r2SCAN run on Ti12N (P-31m) finished: volume = 16.3 Å³/atom
r2SCAN+D4 run on B3ON2F (Pnma) finished: volume = 9.6 Å³/atom
r2SCAN run on Cr2AlO5 (No. 63) finished: volume = 10.3 Å³/atom
r2SCAN run on Bi4AuMn (No. 14) finished: volume = 27.8 Å³/atom
r2SCAN run on ZnW3Zr (No. 99) finished: volume = 16.8 Å³/atom
r2SCAN+rVV10 run on germanium disulfide (No. 137), spin polarization neglected finished: volume = 22.1 Å³/atom [lab value: GeS2 (I-42d): volume 22.88 Å³/atom (diffraction)]
r2SCANh run on AuCu15B16S32 (No. 81) finished: volume = 14.2 Å³/atom
HSEsol run on Al2ZnP4H4 (No. 82) finished: volume = 16.3 Å³/atom